Simulation summary

Calculations on Ru substituting for Hf in 1T-HfSe2 [P-3m1] (25% Ru) with DFT (LDA) yield a calculated largest eigenvalue gap in the neighborhood of the Fermi level of 0.306 eV and a calculated highest occupied to lowest unoccupied eigenvalue gap of 0.000 eV. Measurements on undoped HfSe2 (CdI2-type layered hexagonal, P-3m1) find a band gap of 1.22 eV (single crystal, 300 K, optical absorption).

With DFT-r2SCAN, we obtain for As substituting for Se in Cu3NbS3Se [R3m] (1 in 4) an a of 7.880 Å, a lattice parameter c of 9.431 Å, a mean distance between the dopant and its 4 nearest neighbours of 2.449 Å and an atomic volume change ΔΩ/Ω0 of 0.110 %.

With PET-OMat-S (machine-learned potential), we obtain for a neutral Hf-on-vanadium antisite (Hf_V) in HfZrV4 [F-43m] (24-atom supercell, referenced to the pure elements) a defect formation enthalpy ΔHf of 0.7 eV.

With DFT-r2SCAN, we obtain for the (001) face of ZrNbO4 [C2/m] (6.4 Å thick film) an average nearest-neighbor distance of 1.954 Å, a film thickness (nucleus to nucleus) of 4.702 Å and a min. internuclear distance of 1.880 Å.

Calculations on Ta4BP [I422] with SCAN+rVV10 (remark: doubtful: it includes the strain energy of another functional's geometry) yield a formation energy referenced to the I4/mcm phases of Ta2B and Ta2P of -25.48 meV/atom.

Calculations on a Sb-on-Mg substitution (Sb_Mg) in orthorhombic MgSiN2 (25% Sb doping) with DFT-r2SCAN yield a total spin magnetic moment of the cell of 1 Bohr magnetons and a maximum site-projected spin moment of 0.144 Bohr magnetons.

Calculations on the (110) surface of RhCo [I41/amd] (9.0 Å film) with DFT-HSE06 yield a calculated bandgap energy of 0.0 eV.

Calculations on a neutral Sb-on-P antisite (Sb_P) in B4PAsSb2 [I-42m] (40-atom supercell, referenced to the pure elements) with DFT-HSE06 yield a defect formation enthalpy ΔHf of 1.4 eV.